Within DFT-PBEsol, GaMn4Ge3 (space group R3) (biaxial ε∥ = +2.4%, (10-10) plane) is found to have a computed energy band gap of 0.00 eV.
VHfRu2N4 (space group R3m) was studied in WC, where its net spin moment equals 0.12 μ_B/atom.
V6Cr5In (space group Immm) was studied in hybrid DFT (HSE06), where its computed energy band gap equals 0.00 eV.
La2OsIrSi4 (space group Amm2) was studied in OFR2, where its volume per atom equals 18.8 Å^3/atom.
Within DFT (r2SCAN), In4As3 (space group R-3m) (at 4 GPa) is found to have a DOS within ~0.2 eV of EF of 0.399 states/eV per atom.
Within HSE12s, lead tetroxide (space group P21/c) is found to have a computed Eg^dir of 2.964 eV.
Within DFT-PBEsol, CuPS3 (space group C2/m) (C2/m order with 57% unlike pairs) is found to have a volume per atom of 20.3 Å^3/atom.
CoMo4Nb (space group F-43m) was studied in rev-vdW-DF2 (remark: not the ground state), where its DOS within ~0.2 eV of EF equals 1.628 states/eV per atom, its degree of spin polarisation around EF equals -20.07 % and its maximum spin magnetic moment on a single atom equals 1.380 Bohr magnetons.
Cd3Fe4Ge (space group P4/mmm) (at the lattice parameters of Fe4Al3Ge) was studied in hybrid DFT (HSE06), where its net spin moment equals 1.23 μ_B/atom.
Within HISS, Sc5Ge3 (space group P63/mcm) (uniaxially strained by +0.8% along [1-100]) is found to have a volume per atom of 20.0 Å^3/atom.
Sn2Au2Ag2SrBaSe8 (space group P2) (biaxial ε∥ = +2%, (001) plane) was studied in PET-MAD-S 1.6 (machine-learned potential), where its E(ε) − E(0) equals 2.860 meV per atom and its average in-plane stress (σxx + σyy)/2 (tensile > 0) equals 0.820 GPa.
Within PBEsol+DMFT, NbZr2Sb (space group P4/mmm) is found to have a max. long-lived d moment (PM state) of 0.130 Bohr magnetons, a largest instantaneous d-shell magnetic moment of 1.720 Bohr magnetons and a QP mass enhancement of 1.062.
Within r2SCAN+D3(BJ), C7H10NO5P (space group P-1) is found to have a conduction-band effective mass of 2.79 mₑ.
AlYPAs (space group Cm) was studied in SCAN+rVV10, where its computed energy band gap equals 0.39 eV.
Within PBEsol+SOC, MnIr2Al3 (space group P4/mmm) (-3.6% biaxial strain in the (110) plane) is found to have a net spin moment of 0.24 μ_B/atom.
Within r2SCAN+D4, Sb4N6Se (space group Pnnm) is found to have a volume per atom of 20.2 Å^3/atom.
Within DFT (r2SCAN), RuSn2ZrBa4O12 (space group R-3m) is found to have a D_calc of 6.478 g/cm³, an average distance from each atom to its closest neighbor of 2.190 Å, an a-axis length of 5.923 Å, a cell length c of 29.64 Å and a mean Zr-site bond distance (CN = 6) of 2.078 Å.
silver(I) tricyanomethanide (space group Ima2) was studied in r2SCAN+D3(BJ), where its volume per atom equals 14.9 Å^3/atom.
MgCdSTe (space group I-4m2) was studied in DFT-PBEsol, where its DOS within ~0.2 eV of EF equals 0.115 states/eV per atom.
As measured, unstrained GaAs (F-43m) has a volume of 22.59 Å³/atom (diffraction). SC16 gallium monoarsenide (biaxial ε∥ = +1.6%, (001) plane) was studied in PET-OMat-S (machine-learned potential), where its volume per atom equals 22.5 Å^3/atom.
ScB3N4 (space group P-43m) (P-43m ordering) was studied in DFT (r2SCAN), where its volume per atom equals 7.8 Å^3/atom.
Within r2SCAN+D3(BJ), Ti4CdCaO8 (space group Amm2) is found to have a DOS within ~0.4 eV of EF of 0.407 states/eV per atom.
Within DFT (LDA), Ti3HfSi2Ge2 (space group Pm) (remark: doubtful: it includes the strain energy of another functional's geometry) is found to have a formation enthalpy of -0.78 eV per atom.
Within HISS, Y5ScIr3Pd3 (space group Imm2) is found to have a DOS within ~0.4 eV of EF of 0.382 states/eV per atom.